DFT results

According to r²SCAN, PbHf2O5 [C2/m, monoclinic] has an atomic volume of 14.0 A^3/atom.

At the r2SCAN+rVV10 level, CsFeSnTe3 [Fmmm, orthorhombic] shows an atomic volume of 36.6 A^3/atom.

At the r2SCAN+rVV10 level, KOsO2F2 [C222_1, orthorhombic] shows an atomic volume of 12.8 A^3/atom.

According to r²SCAN, Pd4BiSb12 [Im-3] has an atomic volume of 25.5 A^3/atom.

At the r²SCAN level, Ce10Co2Si5 [I422, tetragonal] shows an atomic volume of 24.2 A^3/atom.

According to r2SCAN+U, Li3FeF6 [C2] has an atomic volume of 10.6 A^3/atom.

At the r²SCAN level, KMgVO4 [R-3] shows an atomic volume of 15.2 A^3/atom.

According to HSE06, RaAcCuSe3 [Cmcm] has an atomic volume of 30.6 A^3/atom.

At the r2SCAN+rVV10 level, CsYBr3 [P63/mmc] shows an atomic volume of 35.6 A^3/atom.

When Mn9Al2Si8O24(OH)8 (P-1) is measured, the volume is 10.39 Å³/atom (diffraction). According to r2SCAN+U+rVV10, Mn9Al2Si8O24(OH)8 [P-1, triclinic] has an atomic volume of 10.3 A^3/atom.

At the GGA-PBE level, La2B3C5 [Amm2, orthorhombic] shows an atomic volume of 11.4 A^3/atom.

According to r²SCAN, LaNpN3 [Imma, orthorhombic] has an atomic volume of 14.8 A^3/atom.